DFT results

Formula & Space group & System & lab value & Method & Result \\
\hline
anatase-type tin(IV) oxide & - & - & SnO2 (cassiterite, P42/mnm): density = 7 g/cm³ (synthetic) & PBE & cell length a 4.056 Å; c-axis lattice parameter 10.38 Å; ρ 5.863 g/cm³; average nearest-neighbor distance ⟨d$_{NN}$⟩ 2.087 Å; shortest interatomic contact 2.087 Å \\
Ga$_{3}$AsSb$_{2}$ & No. 156 & Zn replacing Ga (next to 3 As and 1 Sb), substituted fraction x = 1/12 & - & PBEsol & cell length a 4.208 Å; c-axis lattice parameter 10.36 Å; average distance from the dopant site to its 4 nearest neighbors 2.525 Å; ΔV$_{atom}$/V$_{atom}$ -0.819 % \\
ordered Ta$_{0.5}$Nb$_{0.5}$Co$_{3}$ & No. 123 & W replacing Ta, substituted fraction x = 1/4 & - & PBE & cell length a 3.627 Å; c-axis lattice parameter 7.247 Å; average distance from the dopant site to its 12 nearest neighbors 2.538 Å; ΔV$_{atom}$/V$_{atom}$ -0.434 % \\
PbSb2O6-type SrSb2O6 & P-31m & - & a = 5.272, c = 5.366 Å (294 K, diffraction) & PBE & cell length a 5.367 Å; c-axis lattice parameter 5.457 Å; ρ 5.211 g/cm³; average nearest-neighbor distance ⟨d$_{NN}$⟩ 2.089 Å; shortest interatomic contact 2.028 Å \\
Ag$_{3}$Au & - & (0001) film, ca. 10 Å thick & - & PBE & cell length a 5.858 Å; average nearest-neighbor distance ⟨d$_{NN}$⟩ 2.919 Å; vertical height h between the lowest and highest atoms 7.174 Å \\
ordered W$_{0.5}$Mo$_{0.5}$SeTe & No. 8 & - & - & rev-vdW-DF2 & cell length a 28.07 Å; b lattice parameter 3.417 Å; c-axis lattice parameter 5.900 Å; ρ 8.315 g/cm³; average nearest-neighbor distance ⟨d$_{NN}$⟩ 2.605 Å; angle β between the conventional lattice vectors a and c 102.1 ° \\
Tl12SeI11 & Imm2 & - & - & r2SCAN+rVV10 & cell length a 10.38 Å; b lattice parameter 13.34 Å; c-axis lattice parameter 12.89 Å \\
ordered Sb$_{2}$S$_{0.5}$SeTe$_{1.5}$ & - & sheet & - & PBEsol & cell length a 4.092 Å; b lattice parameter 7.067 Å; vertical height h between the lowest and highest atoms 7.286 Å \\
ordered Al$_{0.5}$In$_{0.5}$Sb$_{0.625}$As$_{0.375}$ & No. 156 & - & - & PBE & cell length a 4.411 Å; c-axis lattice parameter 29.14 Å \\
ordered Hf$_{0.2}$Zr$_{0.8}$O$_{2}$ & No. 139 & Y replacing Zr (site 1 of 2), 25% Y-doped & - & PBEsol & cell length a 3.599 Å; c-axis lattice parameter 25.82 Å; average distance from the dopant site to its 8 nearest neighbors 2.298 Å; ΔV$_{atom}$/V$_{atom}$ 3.407 % \\
barium metatantalate & No. 55 & - & - & PBEsol & cell length a 6.087 Å; b lattice parameter 10.42 Å; c-axis lattice parameter 3.918 Å \\
In4GaAs5 & Cm & Ge substituting for As (site 1 of 5), 1 in 15 & - & r2SCAN & cell length a 7.378 Å; b lattice parameter 4.265 Å; c-axis lattice parameter 17.57 Å; average distance from the dopant site to its 4 nearest neighbors 2.596 Å; ΔV$_{atom}$/V$_{atom}$ 0.045 % \\
alpha-LiFeO2-type lithium indate & - & Mg replacing Li, 25% Mg-doped & - & PBEsol & cell length a 4.440 Å; c-axis lattice parameter 9.032 Å; average distance from the dopant site to its 4 nearest neighbors 2.135 Å; ΔV$_{atom}$/V$_{atom}$ 2.020 % \\
InAc$_{3}$ & No. 194 & - & - & r2SCAN & cell length a 7.726 Å; c-axis lattice parameter 5.959 Å \\
Al$_{3}$Ga$_{3}$P$_{4}$Sb$_{2}$ & No. 25 & Ge replacing Al (next to 2 P and 2 Sb), 8.33% Ge-doped & - & PBEsol & cell length a 4.001 Å; b lattice parameter 12.13 Å; c-axis lattice parameter 5.650 Å; average distance from the dopant site to its 4 nearest neighbors 2.535 Å; ΔV$_{atom}$/V$_{atom}$ 0.131 % \\
NbTaC & No. 10 & P replacing C (next to 4 Nb and 2 Ta), substituted fraction x = 1/8 & - & PBEsol & cell length a 4.958 Å; b lattice parameter 3.138 Å; c-axis lattice parameter 5.444 Å; average distance from the dopant site to its 6 nearest neighbors 2.339 Å; ΔV$_{atom}$/V$_{atom}$ 2.934 % \\
corundum-type In2O3 & R-3c & - & a = 5.478, c = 14.51 Å (rhombohedral), density = 7.31 g/cm³ (rhombohedral) & PBE & cell length a 5.564 Å; c-axis lattice parameter 14.72 Å; ρ 7.008 g/cm³; average nearest-neighbor distance ⟨d$_{NN}$⟩ 2.151 Å; shortest interatomic contact 2.151 Å \\
SrAg2 & Imma & - & a = 4.817, b = 7.71, c = 8.263 Å (diffraction, on the paper's own axes) & PBEsol & cell length a 4.748 Å; b lattice parameter 7.565 Å; c-axis lattice parameter 8.191 Å; ρ 6.850 g/cm³; average nearest-neighbor distance ⟨d$_{NN}$⟩ 2.940 Å; shortest interatomic contact 2.775 Å \\
SrSi2 & P-3m1 & - & SrSi2 (phase not stated): density = 3.35 g/cm³ (cubic) & PBEsol & cell length a 3.966 Å; c-axis lattice parameter 5.036 Å; ρ 3.482 g/cm³; average nearest-neighbor distance ⟨d$_{NN}$⟩ 2.653 Å; shortest interatomic contact 2.413 Å \\
ordered Ge$_{0.5}$Si$_{0.5}$O$_{2}$ & No. 65 & In replacing Ge, biaxial ε$_{∥}$ = +1.6% on (001) ≡ {001}_tet, doping level 1/4 & - & PBE & cell length a 6.224 Å; b lattice parameter 6.301 Å; c-axis lattice parameter 2.851 Å; average distance from the dopant site to its 6 nearest neighbors 2.077 Å; ΔV$_{atom}$/V$_{atom}$ 2.670 % \\
Ti3Co3Ge2Si & P3 & - & - & PBEsol & cell length a 6.031 Å; c-axis lattice parameter 3.726 Å \\
InGa3N4 & P3m1 & Ge substituting for Ga (site 2 of 3), 16.7% Ge & - & PBEsol & cell length a 3.287 Å; c-axis lattice parameter 10.73 Å; average distance from the dopant site to its 4 nearest neighbors 1.962 Å; ΔV$_{atom}$/V$_{atom}$ 1.626 % \\
wurtzite magnesium monosulfide & No. 186 & As replacing S, 4.17% As-doped & - & r2SCAN & cell length a 4.047 Å; c-axis lattice parameter 6.422 Å; average distance from the dopant site to its 4 nearest neighbors 2.601 Å; ΔV$_{atom}$/V$_{atom}$ 0.894 % \\
ordered CdSe$_{0.375}$Te$_{0.625}$ & No. 6 & - & - & r2SCAN & cell length a 7.838 Å; b lattice parameter 4.530 Å; c-axis lattice parameter 15.01 Å; angle β between the conventional lattice vectors a and c 100.1 ° \\
PtMnTe$_{2}$ & No. 164 & - & - & PBE & cell length a 4.272 Å; c-axis lattice parameter 5.649 Å; ρ 9.398 g/cm³; average nearest-neighbor distance ⟨d$_{NN}$⟩ 2.832 Å; shortest interatomic contact 2.825 Å \\
Ti4InAlC2 & P-6m2 & - & - & LDA & cell length a 3.050 Å; c-axis lattice parameter 13.68 Å \\
ordered Ba$_{0.5}$Sr$_{0.5}$NbO$_{3}$ & No. 225 & - & - & PBE & cell length a 8.192 Å \\
NbTiSi$_{2}$ & No. 71 & Zr replacing Nb, substituted fraction x = 1/8 & - & PBE & cell length a 3.601 Å; b lattice parameter 4.560 Å; c-axis lattice parameter 7.531 Å; average distance from the dopant site to its 12 nearest neighbors 2.878 Å; ΔV$_{atom}$/V$_{atom}$ 1.036 % \\
Mg3Hg2ZnS6 & P3m1 & - & - & PBE & cell length a 4.074 Å; c-axis lattice parameter 19.89 Å \\
AlGa$_{2}$LuO$_{6}$ & No. 146 & Zn replacing Al, substituted fraction x = 1/4 & - & PBEsol & cell length a 5.117 Å; c-axis lattice parameter 13.66 Å; average distance from the dopant site to its 6 nearest neighbors 2.055 Å; ΔV$_{atom}$/V$_{atom}$ 1.581 % \\
InCuCoSb & No. 31 & Mg replacing In, substituted fraction x = 1/8 & - & PBE & cell length a 3.975 Å; b lattice parameter 5.077 Å; c-axis lattice parameter 7.160 Å; average distance from the dopant site to its 6 nearest neighbors 2.692 Å; ΔV$_{atom}$/V$_{atom}$ -0.325 % \\
Zn6S5Se & P3m1 & - & - & PBEsol & cell length a 3.819 Å; c-axis lattice parameter 18.75 Å \\